DFT results

We ran DFT (LDA) on In3AlN4 in No. 215 (biaxially strained by -1% in the (001) plane) and found that its theoretical band gap is 0.63 eV. When PdNiTe4 in No. 10 is calculated with HSE06+D3(BJ), the theoretical band gap is 0.00 eV. In experiments on ScNbO4 (monoclinic wolframite-type, P2/c), the band gap is 4.8 eV (powder, UV-vis diffuse reflectance). We ran evGW@r2SCAN on scandium orthoniobate in No. 30 and found that its theoretical band gap is 5.87 eV. We ran DFT (LDA) on Cs3KAu2AsP in No. 6 (biaxially strained by +1% in the (001) plane) and found that its theoretical band gap is 0.76 eV. We ran DFT (LDA) on Cd2LaZn3 in No. 191 (lattice fixed to that of Mg2LaZn3) and found that its theoretical band gap is 0.00 eV. Measurements on Nb2O5 (amorphous) find a band gap of 3.4 eV. We ran rVV10 on diniobium pentoxide in No. 59 and found that its theoretical band gap is 2.22 eV. When Sc2O2ClBr in No. 25 is calculated with HSE06+D3(BJ), the theoretical band gap is 4.92 eV. When CdPb3S2Se2 in No. 25 (lattice fixed to that of MgPb3S2Se2) is calculated with DFT-HSE06, the theoretical band gap is 0.37 eV. When AlB2PAs2 in No. 44 (uniaxial strain ∥ [010]: +2%) is calculated with evGW0@r2SCAN, the theoretical band gap is 1.35 eV. We ran optB86b-vdW on Zr4CN in No. 65 (biaxially strained by -1% in the (010) plane) and found that its theoretical band gap is 0.00 eV. When B2Se2ClF in No. 38 is calculated with r2SCAN+D4, the theoretical band gap is 2.53 eV. We ran BLYP on Co2NiSn4 in No. 166 (lattice fixed to that of Co2AgSn4) and found that its theoretical band gap is 0.00 eV. When Ta2Hf2MoP5 in P-6m2 (on the lattice of Ta2Nb2MoP5) is calculated with DFT-r2SCAN, the theoretical band gap is 0.00 eV. When CaMgAsI in No. 166 (lattice fixed to that of CaMgSbI) is calculated with HSE06+D3, the theoretical band gap is 2.48 eV. We ran optB88-vdW on Zr3Ru in Immm and found that its theoretical band gap is 0.00 eV. We ran DFT-r2SCAN on InHgBi2As2 in No. 6 and found that its theoretical band gap is 0.00 eV. We ran r2SCAN+rVV10 on Ta2Ni3Rh in R-3m and found that its theoretical band gap is 0.00 eV. When CoPt3 in Pm-3m (+3.6% shear strain between [110] and [001]) is calculated with TPSS, the theoretical band gap is 0.00 eV. We ran HISS+SOC on YGaOSe2 in No. 129 (lattice fixed to that of YInOSe2) and found that its theoretical band gap is 1.86 eV. As measured, GaAs0.4P0.6 (alloy, F-43m) at ambient pressure has a band gap of 2.1 eV (300 K). We ran DD-r2SCANH+SOC on Ga5P3As2 in Cm (at 2 GPa) and found that its theoretical band gap is 2.00 eV. We ran DFT-r2SCAN on RaS2 in C2/c (+0.8% biaxial strain in the (001) plane) and found that its theoretical band gap is 2.10 eV. Experiment gives WSe2 (P63/mmc) a band gap of 1.2 eV (n-type). We ran HSE06+D3(BJ) on 2H-tungsten(IV) selenide (uniaxial strain ∥ [11-20]: -1%) and found that its theoretical band gap is 1.49 eV. When RbZnI3 in No. 36 is calculated with DFT-r2SCAN, the theoretical band gap is 3.64 eV. When BaSrGa2 in No. 123 is calculated with DFT-HSE06, the theoretical band gap is 0.00 eV. When CNH6F in No. 160 (biaxially strained by +0.5% in the (0001) plane) is calculated with PBEsol+D3(BJ), the theoretical band gap is 6.27 eV. When Ga5P2AsSb2 in I-4m2 is calculated with DFT-HSE06, the theoretical band gap is 1.02 eV. When BaScGeF in No. 129 (biaxially strained by +2% in the (110) plane, cell otherwise fixed) is calculated with DD-r2SCANH, the theoretical band gap is 1.57 eV. In the lab, unstrained YNbO4 (C2/c) shows a band gap of 4.1 eV (powder, absorption edge and luminescence excitation). When yttrium orthoniobate in No. 13 (+2.4% strain along [100], no Poisson relaxation) is calculated with DFT-r2SCAN, the theoretical band gap is 3.85 eV. When Cu2GeS2Te in Cm is calculated with PBE0-1/3, the theoretical band gap is 2.25 eV. We ran DFT (LDA) on InGaAt6 in C2 and found that its theoretical band gap is 0.46 eV. When KCuCl2 in No. 166 (biaxially strained by +2% in the (0001) plane, cell otherwise fixed) is calculated with DFT-HSE06, the theoretical band gap is 4.73 eV. We ran DFT-HSE06 on AuGaSe2 in P-4m2 and found that its theoretical band gap is 0.00 eV.